Crystal	Symmetry	Case	Theory	Remark	Result	observed
hexagonal dinickel germanide	P63/mmc, #194	-	r²SCAN	-	lattice parameter along the a axis 3.980 angstrom; unit-cell edge length c 5.031 angstrom; theoretical density 9.144 g/cm^3; nearest-neighbor distance averaged over all atoms 2.370 angstrom	a = 3.934, c = 5.056 Å (B8_1)
orthorhombic Ti5Ga	Cmmm, #65	-	r²SCAN	-	lattice parameter along the a axis 4.031 angstrom; b 12.30 angstrom; unit-cell edge length c 4.008 angstrom; theoretical density 5.166 g/cm^3; nearest-neighbor distance averaged over all atoms 2.842 angstrom; distance from titanium to the closest atom in its first coordination shell 2.842 angstrom	-
MnCo3B2	Fmm2	-	r²SCAN	-	lattice parameter along the a axis 4.193 angstrom; b 7.172 angstrom; unit-cell edge length c 7.079 angstrom; theoretical density 7.905 g/cm^3; nearest-neighbor distance averaged over all atoms 2.124 angstrom; average distance from Mn to its 15 nearest neighbors 2.482 angstrom	-
trigonal Sc2AlN3	P-3m1, #164	-	PBEsol	-	lattice parameter along the a axis 3.078 angstrom; unit-cell edge length c 7.485 angstrom; theoretical density 4.297 g/cm^3; nearest-neighbor distance averaged over all atoms 2.155 angstrom	-
tetragonal RaAuSeF	P4/nmm, #129	biaxially strained by -0.5% in the (110) plane	HSE06	-	lattice parameter along the a axis 4.472 angstrom; unit-cell edge length c 9.382 angstrom; theoretical density 9.221 g/cm^3; nearest-neighbor distance averaged over all atoms 2.746 angstrom; distance from radium to the closest atom in its first coordination shell 2.730 angstrom; maximum first-shell Ra–neighbour separation r_max 2.730 angstrom	-
orthorhombic ordered W0.75Mo0.25	Ama2, #40	-	r²SCAN	-	lattice parameter along the a axis 5.059 angstrom; b 7.128 angstrom; unit-cell edge length c 7.130 angstrom; theoretical density 16.73 g/cm^3; nearest-neighbor distance averaged over all atoms 2.596 angstrom	-
tetragonal silver aluminum diselenide	P-4m2, #115	biaxially strained by +1.2% in the (001) plane	r²SCAN	-	lattice parameter along the a axis 3.985 angstrom; unit-cell edge length c 6.238 angstrom; theoretical density 4.907 g/cm^3; nearest-neighbor distance averaged over all atoms 2.478 angstrom; distance from aluminum to the closest atom in its first coordination shell 2.421 angstrom; maximum first-shell Al–neighbour separation r_max 2.421 angstrom	unstrained AgAlSe2 (chalcopyrite, I-42d): density 5.07 g/cm³ (X-ray)
BaCu2GeS4	P3121	-	r²SCAN	-	lattice parameter along the a axis 6.226 angstrom; unit-cell edge length c 15.46 angstrom; theoretical density 4.466 g/cm^3; nearest-neighbor distance averaged over all atoms 2.377 angstrom; distance from barium to the closest atom in its first coordination shell 3.158 angstrom; maximum first-shell Ba–neighbour separation r_max 4.000 angstrom	a = 6.209 Å (single crystal, 296 K, single-crystal X-ray diffraction); BaCu2GeS4 (trigonal): density 4.32 g/cm³ (directly measured, not X-ray)
tetragonal W2Ag2CuAl3	P4mm, #99	-	r²SCAN	-	lattice parameter along the a axis 3.801 angstrom; unit-cell edge length c 8.385 angstrom; theoretical density 9.977 g/cm^3; nearest-neighbor distance averaged over all atoms 2.688 angstrom	-
trigonal TaMoS3Te	P3m1, #156	-	rVV10	-	lattice parameter along the a axis 3.367 angstrom; unit-cell edge length c 12.88 angstrom; theoretical density 6.572 g/cm^3; nearest-neighbor distance averaged over all atoms 2.530 angstrom	-
BaSrMgIn	F-43m	-	r²SCAN	-	lattice parameter along the a axis 8.412 angstrom; theoretical density 4.063 g/cm^3; nearest-neighbor distance averaged over all atoms 3.642 angstrom	-
monoclinic Rb2H2Te	C2/c, #15	-	r²SCAN	-	lattice parameter along the a axis 10.60 angstrom; b 6.006 angstrom; unit-cell edge length c 10.47 angstrom; theoretical density 3.201 g/cm^3; nearest-neighbor distance averaged over all atoms 2.425 angstrom; interaxial angle β in the conventional cell 110.7 °	-
Hg2Zn3Se4Te	R3m	-	r²SCAN	-	lattice parameter along the a axis 4.209 angstrom; unit-cell edge length c 51.92 angstrom; theoretical density 6.510 g/cm^3; nearest-neighbor distance averaged over all atoms 2.539 angstrom; distance from mercury to the closest atom in its first coordination shell 2.640 angstrom; maximum first-shell Hg–neighbour separation r_max 2.656 angstrom	-
trigonal CsPbInCl6	P312, #149	-	HSE06	-	lattice parameter along the a axis 7.217 angstrom; theoretical density 3.260 g/cm^3; nearest-neighbor distance averaged over all atoms 2.690 angstrom; distance from lead to the closest atom in its first coordination shell 2.905 angstrom; maximum first-shell Pb–neighbour separation r_max 2.905 angstrom	-
tetragonal Rb2TaSBr5	I4mm, #107	-	HSE06	-	lattice parameter along the a axis 7.466 angstrom; unit-cell edge length c 11.02 angstrom; theoretical density 4.237 g/cm^3; nearest-neighbor distance averaged over all atoms 2.764 angstrom	-
2H-silver aluminum oxide	-	-	r²SCAN	-	lattice parameter along the a axis 2.879 angstrom; unit-cell edge length c 12.25 angstrom; theoretical density 6.298 g/cm^3; nearest-neighbor distance averaged over all atoms 1.965 angstrom; distance from oxygen to the closest atom in its first coordination shell 1.916 angstrom; maximum first-shell O–neighbour separation r_max 2.110 angstrom	a = 2.896, c = 12.219 Å (2H, single crystal, X-ray diffraction)
rhombohedral CoIr3Sb4Te4	R3, #146	biaxially strained by +2.4% in the (0001) plane	HSE06	-	lattice parameter along the a axis 9.213 angstrom; unit-cell edge length c 10.88 angstrom; theoretical density 10.17 g/cm^3; nearest-neighbor distance averaged over all atoms 2.649 angstrom; distance from tellurium to the closest atom in its first coordination shell 2.639 angstrom; maximum first-shell Te–neighbour separation r_max 2.830 angstrom	-
rhombohedral K3ScCl6	R-3, #148	ε_[0001] = +2.4%, uniaxial	HSE06	-	lattice parameter along the a axis 7.683 angstrom; unit-cell edge length c 18.52 angstrom; theoretical density 1.972 g/cm^3; nearest-neighbor distance averaged over all atoms 2.695 angstrom; distance from chlorine to the closest atom in its first coordination shell 2.502 angstrom; maximum first-shell Cl–neighbour separation r_max 2.502 angstrom	-
monoclinic Na2LaBiS4	P2/m, #10	-	r²SCAN	-	lattice parameter along the a axis 7.093 angstrom; b 4.138 angstrom; unit-cell edge length c 7.155 angstrom; theoretical density 4.383 g/cm^3; nearest-neighbor distance averaged over all atoms 2.877 angstrom; interaxial angle β in the conventional cell 109.7 °	-
monoclinic Cd2Hg3STe4	Cm, #8	-	r²SCAN	-	lattice parameter along the a axis 23.68 angstrom; b 4.560 angstrom; unit-cell edge length c 6.402 angstrom; theoretical density 6.830 g/cm^3; nearest-neighbor distance averaged over all atoms 2.723 angstrom; interaxial angle β in the conventional cell 105.6 °	-
monoclinic IrRhPt10	C2/m, #12	biaxially strained by +3% in the (001) plane	r²SCAN	-	lattice parameter along the a axis 8.060 angstrom; b 8.061 angstrom; unit-cell edge length c 6.016 angstrom; theoretical density 20.25 g/cm^3; nearest-neighbor distance averaged over all atoms 2.745 angstrom; distance from iridium to the closest atom in its first coordination shell 2.738 angstrom	-
cubic ZrRu3C	Pm-3m, #221	-	r²SCAN	-	lattice parameter along the a axis 4.072 angstrom; theoretical density 9.995 g/cm^3; nearest-neighbor distance averaged over all atoms 2.205 angstrom	-
trigonal In2AlP2As	P3m1, #156	biaxially strained by -0.5% in the (0001) plane	r²SCAN	-	lattice parameter along the a axis 4.102 angstrom; unit-cell edge length c 10.11 angstrom; theoretical density 4.435 g/cm^3; nearest-neighbor distance averaged over all atoms 2.467 angstrom; distance from aluminum to the closest atom in its first coordination shell 2.357 angstrom; maximum first-shell Al–neighbour separation r_max 2.490 angstrom	-
rhombohedral MgCd3S2Se2	R3m, #160	-	HSE06	-	lattice parameter along the a axis 3.899 angstrom; unit-cell edge length c 38.24 angstrom; theoretical density 5.775 g/cm^3; nearest-neighbor distance averaged over all atoms 2.735 angstrom; distance from sulfur to the closest atom in its first coordination shell 2.659 angstrom; maximum first-shell S–neighbour separation r_max 2.757 angstrom	-
AuAg2Sn	P4/mmm	-	PBEsol	-	lattice parameter along the a axis 4.127 angstrom; unit-cell edge length c 4.286 angstrom; theoretical density 12.09 g/cm^3; nearest-neighbor distance averaged over all atoms 2.918 angstrom	-
In2TeS	Pmn21	+2.4% uniaxial strain along [001]	PBEsol	-	lattice parameter along the a axis 4.193 angstrom; b 4.569 angstrom; unit-cell edge length c 11.40 angstrom; theoretical density 5.918 g/cm^3; nearest-neighbor distance averaged over all atoms 2.651 angstrom; distance from indium to the closest atom in its first coordination shell 2.570 angstrom	-
stannite-type CuZn2GaS4	-	-	r²SCAN	-	lattice parameter along the a axis 5.357 angstrom; unit-cell edge length c 10.63 angstrom; theoretical density 4.270 g/cm^3; nearest-neighbor distance averaged over all atoms 2.302 angstrom	a = 5.363, c = 10.587 Å (299 K, diffraction)
orthorhombic TiWAl	Fmm2, #42	-	r²SCAN	-	lattice parameter along the a axis 4.627 angstrom; b 14.03 angstrom; unit-cell edge length c 8.806 angstrom; theoretical density 9.015 g/cm^3; nearest-neighbor distance averaged over all atoms 2.684 angstrom	-
TiNbCoSi2	I-4m2	at 2.5 GPa	r²SCAN	-	lattice parameter along the a axis 3.701 angstrom; unit-cell edge length c 10.96 angstrom; theoretical density 5.662 g/cm^3; nearest-neighbor distance averaged over all atoms 2.450 angstrom; distance from niobium to the closest atom in its first coordination shell 2.458 angstrom; maximum first-shell Nb–neighbour separation r_max 2.617 angstrom	-
tetragonal silver zinc tin sulfide	I-42m, #121	biaxially strained by -0.5% in the (110) plane	HSE06	-	lattice parameter along the a axis 5.513 angstrom; unit-cell edge length c 12.16 angstrom; theoretical density 4.746 g/cm^3; nearest-neighbor distance averaged over all atoms 2.420 angstrom; distance from silver to the closest atom in its first coordination shell 2.555 angstrom; maximum first-shell Ag–neighbour separation r_max 2.559 angstrom	unstrained Ag2ZnSnS4 (pirquitasite, I-4): density 4.822 g/cm³ (calculated from X-ray cell, X-ray diffraction); unstrained Ag2ZnSnS4 (pirquitasite, stannite type, I-42m): a = 5.786, c = 10.829 Å
triclinic InAu2AsS4	P1, #1	-	PBEsol	doubtful	lattice parameter along the a axis 5.715 angstrom	-
Ga2AlP2As	P3m1	+1.2% biaxial strain in the (0001) plane	r²SCAN	-	lattice parameter along the a axis 3.955 angstrom; unit-cell edge length c 9.523 angstrom; theoretical density 3.904 g/cm^3; nearest-neighbor distance averaged over all atoms 2.382 angstrom; distance from aluminum to the closest atom in its first coordination shell 2.365 angstrom; maximum first-shell Al–neighbour separation r_max 2.432 angstrom	-